Calculated properties

formula, symmetry, case, functional, result, experimental value
tetragonal ordered BeTe0.75Se0.25, "P-4m2, tetragonal", Sb substituting for Se, "r2SCAN, against HSE06's band edges", acceptor CTL w.r.t. VBM 0.92 eV; depth ΔE of the deepest defect level from the closer of Ec and Ev 0.92 eV, -
orthorhombic Pb2Pd3As, "Cmc2_1, orthorhombic", -, DFT-r2SCAN, ΔEf -0.4 eV per atom, -
monoclinic BeSr2O3, "C2/c, monoclinic", (001) face, r2SCAN+rVV10, surface energy γ 0.8 J m-2, -
monoclinic LiAg3Ir4S8O32, "C2/m, monoclinic", -, DFT-HSE06, magnetization M 0.0 μB/atom, -
tetragonal ordered Hf0.75Ti0.25O2, "I-42m, tetragonal", -, DFT-r2SCAN, crystal elongation from the Wulff construction 1; flatness of the crystal's equilibrium form 1.16; relative area of the most exposed facet family in the Wulff construction 34 %; average surface energy of the equilibrium crystal shape 1.506 J m-2; nanoparticle formation energy (size 5 nm) -3.520 eV per atom; sphericity of the equilibrium crystal shape 0.96, -
monoclinic Zr5YN4, "C2/m, monoclinic", -, DFT-r2SCAN, ρ 6.59 g/cc; energy relative to the most stable decomposition products 76 meV per atom; cohesive energy 6.71 eV per atom; DOS(EF) 0.37 per eV per atom, -
spinel cobaltosic oxide, -, -, DFT-r2SCAN, max. atomic moment 2.35 μB; magnetization 0.00 T; energy change from FM to the most stable non-FM ordering -25 meV per magnetic atom, "ordered moment 3.02 μB (normal spinel, for Co)"
BaCuSiTe3, Pc, (010) surface, DFT-r2SCAN, surface energy γ 0.2 J m-2, -
orthorhombic ScSbS3, "Pnma, orthorhombic", -, DFT-HSE06, ΔEf -1.2 eV per atom, -
monoclinic UCsO3F, "P2_1/m, monoclinic", -, DFT-HSE06, computed Eg 4.0 eV, -
NaGaTe2, I-42d, -, r2SCAN+rVV10, ΔEf -0.7 eV per atom, -
monoclinic InMg2CuSe4, "Cm, monoclinic", -, "the study of doping limits (r2SCAN, against HSE06's band edges)", n-type dopability limit below the conduction-band minimum (CBM) -0.21 eV; p-type doping limit above the VBM 0.35 eV; minimum of the electron and hole doping limits -0.21 eV, -
ErRhPb, P-62m, -, DFT-r2SCAN, ρ 12.42 g/cc; energy relative to the most stable decomposition products -56 meV per atom; DOS(EF) 0.56 per eV per atom, -
orthorhombic HfAsS, "Immm, orthorhombic", (010) face, r2SCAN+rVV10, work function 4.8 eV, -
Y4HfN5, R-3m, -, DFT-r2SCAN, magnetization M 0.0 μB/atom, -
orthorhombic Sn5Cu3Sr2, "Ibam, orthorhombic", (021) face, DFT-r2SCAN, work function 3.8 eV, -